Cd₂MgTe₆Zn₃ [No. 25]
functional: r²SCAN
calculated widest gap near the Fermi level: 1.604 eV
calculated gap between filled and empty levels: 1.604 eV

Ba₃O₉SnTi₂ [No. 164], neutral vacant titanium site (VTi), 30-site supercell
functional: HSE06
calculated widest gap near the Fermi level: 1.748 eV
calculated gap between filled and empty levels: 0.000 eV
net spin moment of the cell: 4 μB
largest spin moment on one atom: 0.689 μB

Sr2GeO4 [Ama2], Ba substituting for Sr (15-fold site), 1 in 8
functional: r2SCAN+rVV10
calculated widest gap near the Fermi level: 3.955 eV
calculated gap between filled and empty levels: 3.955 eV

chalcopyrite P₂SnZn [No. 122]
functional: vdW-DF3-opt1
calculated widest gap near the Fermi level: 0.752 eV
calculated gap between filled and empty levels: 0.752 eV
experiment: band gap = 1.67 eV (295 K, band-to-band photoluminescence)

Cd₄Hg₂SSe₅ [No. 146]
functional: TASK
calculated widest gap near the Fermi level: 1.175 eV
calculated gap between filled and empty levels: 1.175 eV

MgS₄SeZn₄ [No. 44]
functional: r2SCAN+D4
calculated widest gap near the Fermi level: 2.569 eV
calculated gap between filled and empty levels: 2.569 eV

Ac₂CoO₆Sn [No. 12], neutral cobalt-on-actinium antisite (CoAc), 30-site supercell
functional: PBEsol
remark: not the ground state; doubtful
calculated widest gap near the Fermi level: 0.338 eV

MoS₂Te₆W₃ [No. 25], neutral sulfur-on-molybdenum antisite (SMo), 48-site supercell
functional: DSH
calculated widest gap near the Fermi level: 0.318 eV
calculated gap between filled and empty levels: 0.318 eV

CuC2N3 [Cmcm], Ge substituting for C, 1 in 12
functional: HSE06+D3
calculated widest gap near the Fermi level: 1.768 eV
calculated gap between filled and empty levels: 1.768 eV

AsCrSe [No. 29], neutral vacant chromium site (VCr), 24-site supercell
functional: HSE06
calculated widest gap near the Fermi level: 0.638 eV
calculated gap between filled and empty levels: 0.638 eV
net spin moment of the cell: 18 μB
largest spin moment on one atom: 3.222 μB

Cs₃K₂RbSb₂ [No. 156], calcium at the potassium position (CaK) (site 1 of 2), substitution level 1/8
functional: DD-r2SCANH
calculated widest gap near the Fermi level: 0.346 eV
largest spin moment on one atom: 0.067 μB

Al₃As₄Ga₃Sb₂ [No. 156]
functional: HSE06
calculated widest gap near the Fermi level: 0.594 eV
calculated gap between filled and empty levels: 0.594 eV

2H-ScCuO2 [P63/mmc], Gd substituting for Sc, 1 in 8
functional: HISS
calculated widest gap near the Fermi level: 4.137 eV
calculated gap between filled and empty levels: 4.137 eV
net spin moment of the cell: 7 μB
largest spin moment on one atom: 6.843 μB
experiment: undoped ScCuO2 (phase not stated): optical gap = 3.3 eV

Br₂Li₅N [No. 71]
functional: r2SCAN+D3(BJ)-ATM
calculated widest gap near the Fermi level: 2.805 eV
calculated gap between filled and empty levels: 2.805 eV

F₆Rb₂Rh [No. 164], neutral vacant rubidium site (VRb), 27-site supercell
functional: HSE06
calculated widest gap near the Fermi level: 2.217 eV
calculated gap between filled and empty levels: 0.000 eV
net spin moment of the cell: 4 μB
largest spin moment on one atom: 0.846 μB

Sn2F3Cl [P213], neutral Cl interstitial, 24-atom cell
functional: RS-DDH
remark: doubtful
calculated widest gap near the Fermi level: 2.128 eV